First-principles data

HSE06@PBE gives ZrSiC2 (space group P3m1) a calculated band gap of 1.57 eV. In the lab, Sr3NSb (Pm-3m) shows an optical gap of 1.15 eV (at an unstated temperature, by diffuse reflectance, on a powder). PBEsol gives antiperovskite Sr3NSb (space group Pm-3m) a calculated band gap of 0.19 eV. As measured, In0.5Ga0.5P (phase not stated) has a band gap of 1.83 eV (p-type layer in tandem cell). GW (G₀W₀@PBE) predicts that CuAu-ordered In0.5Ga0.5P (biaxially strained by -1% in the (001) plane) has a calculated band gap of 1.67 eV. LDA gives Ga2Al2P3As (space group P3m1) a calculated band gap of 1.33 eV. Measurements on Mg2GeO4 (spinel, Fd-3m) find an optical gap of 5.1 eV (film, spectroscopic ellipsometry). HSE06@PBE gives magnesium orthogermanate (Mg2GeO4) (space group Fd-3m) a calculated band gap of 5.14 eV. Measurements on unstrained KTaO3 (perovskite, Pm-3m) find a band gap of 3.6 eV. HSE06@PBE gives KTaO3 (space group Pm-3m) (+1.5% biaxial strain in the (001) plane) a calculated band gap of 3.85 eV. When unstrained AlN (wurtzite, P63mc) is measured, the band gap is 6.2 eV (300 K, direct). PBEsol0 predicts that wurtzite aluminum nitride (space group P6_3mc) (+1.2% [1-100] uniaxial strain) has a calculated band gap of 6.12 eV. PBE+D3(BJ) predicts that barium carbonate (BaCO3) (space group R3m) has a calculated band gap of 4.59 eV. Experimentally, KCl (Fm-3m) has a band gap of 8.5 eV (rock-salt, approximate). PBEsol+D3(BJ) predicts that rock-salt potassium chloride has a calculated band gap of 5.45 eV. Measurements on unstrained AgAlS2 (chalcopyrite, I-42d) find a band gap of 3.13 eV. GW (G₀W₀@PBE) gives silver aluminum sulfide (AgAlS2) (space group P3m1) (-0.75% [0001] uniaxial strain) a calculated band gap of 2.83 eV. In experiments on SiC (P63mc), the band gap is 3.2 eV (2H). PBE gives 2H-SiC (space group P63mc) a calculated band gap of 2.30 eV. PW91 predicts that WGeSi (space group Fdd2) has a calculated band gap of 0.00 eV. In the lab, unstrained BN (hexagonal, P63/mmc) shows a band gap of 6.4 eV (approximate). GW (G₀W₀@PBEsol) gives BN (space group Fmm2) (+1% biaxial strain in the (010) plane) a calculated band gap of 4.94 eV. LDA gives antifluorite sodium telluride (at a pressure of 1.5 GPa) a calculated band gap of 2.35 eV. PBEsol gives CaCu5-type YCu5 (space group P6/mmm) a calculated band gap of 0.00 eV. rev-vdW-DF2 gives cadmium cyanamide (CdCN2) (space group R-3m) a calculated band gap of 2.24 eV.